compound	symmetry	method	mean atomic volume [Å³ per atom]	lab value
NiSi2	Fm-3m	DFT (LDA)	12.7	volume = 13.17 Å³/atom (diffraction)
K	Im-3m	MACE-MPA-0 (machine-learned potential)	74.8	volume = 75.62 Å³/atom (diffraction)
Ru2CoCuAl2	P2/m, monoclinic	SevenNet-l3i5 (machine-learned potential)	12.9	-
Ge3Si3N8	C2, monoclinic	DFT (LDA)	10.3	-
zinc-blende SiGe	F-43m	DFT-r2SCAN	21.3	-
MgTa2O6	Amm2, orthorhombic	DFT-r2SCAN	17.0	MgTa2O6 (P42/mnm): volume = 11.38 Å³/atom (diffraction)
NaLaAg2Zn2	Cm, monoclinic	DFT-PBEsol	21.3	-
Mg3Sb2	C2/m	DFT-PBE	26.6	Mg3Sb2 (P-3m1): volume = 26.18 Å³/atom (diffraction)
HfWN2	P-6m2	DFT-PBE	11.1	-
trigonal Te	P3121, trigonal	DFT (LDA)	31.4	volume = 33.77 Å³/atom (diffraction)
Hf3SSe5	R3	rev-vdW-DF2	24.4	-
Ca3SiO	Imma, orthorhombic	PBE+D3(BJ)	20.6	Ca3SiO (Pnma): volume = 20.98 Å³/atom (diffraction)
MgCo2O4	Cmcm, orthorhombic	r2SCAN+rVV10	8.5	-
CuSe	Pmmn	PBE+D3(BJ)	17.5	CuSe (P63/mmc): volume = 19.31 Å³/atom (diffraction)
Na2GeTeO6	R3	DFT-PBEsol	12.2	Na2GeTeO6 (P-31c): volume = 11.96 Å³/atom (diffraction)
Ni2P2S3Te3	Cm	rev-vdW-DF2	22.2	-
ZnTe	F-43m	Stillinger-Weber (force field)	28.4	volume = 28.22 Å³/atom (diffraction)
TaWMoAsP2	Cm	DFT (LDA)	15.0	-
Rb2CdCl4	I4/mmm	PBE+D3(BJ)	31.5	-
MnVO4	Cmmm, orthorhombic	RPBE	10.0	-
rock-salt InN	Fm-3m	DFT-PBEsol	12.6	InN (P63mc): volume = 15.39 Å³/atom (diffraction)
Mo2Te3S	Cm, monoclinic	r2SCAN+rVV10	23.9	-
Cu	-	DFT-r2SCAN	11.4	volume = 11.81 Å³/atom (diffraction)
CdMg2Zn2O5	Cm	SevenNet-0 (machine-learned potential)	13.2	-